First-principles data

Compound & Space group & System & Theory & Volume per atom [Å³/atom] & measured \\
\hline
orthorhombic CoW & Pmma & - & RPBE & 13.3 & - \\
rock-salt NaCl & Fm-3m & - & LDA & 20.6 & volume 22.19 Å³/atom (diffraction) \\
Na2Se & P63/mmc & - & r2SCAN & 22.6 & Na2Se (Fm-3m): volume 26.31 Å³/atom (diffraction) \\
monoclinic GeSi$_2$N$_4$ & P2$_1$/m & under uniaxial strain of +0.8% in the [001] direction & PET-OMAD-S (machine-learned potential) & 11.1 & - \\
tetragonal Sr$_2$TiNbO$_6$ & P4/mmm & under uniaxial strain of -1.5% in the [100] direction & PBEsol & 12.3 & - \\
B-Ta2O5 & C2/c & - & PET-MAD-S 1.6 (machine-learned potential) & 11.9 & Ta2O5 (Pmmm): volume 12.73 Å³/atom (diffraction) \\
rhombohedral Hf$_3$V$_2$CN$_4$ & R3m & - & PBE & 10.8 & - \\
CsMoMn3O9 & P-6c2 & - & PBE+U & 17.6 & - \\
tetragonal CSi$_5$N$_8$ & I$\bar{4}$ & under uniaxial strain of -0.5% in the [001] direction & PET-OMat-S (machine-learned potential) & 9.0 & - \\
orthorhombic TaW & Cmmm & under uniaxial strain of +3% in the [010] direction & PBE & 17.2 & - \\
cubic Sb & Pm$\bar{3}$m & under 1 GPa pressure & r2SCAN & 28.9 & Sb (Pm-3m) at ambient pressure: volume 31.55 Å³/atom (diffraction) \\
ZnCdSi2O6 & Cm & +1.5% biaxial strain in the (010) plane & PBEsol & 9.8 & - \\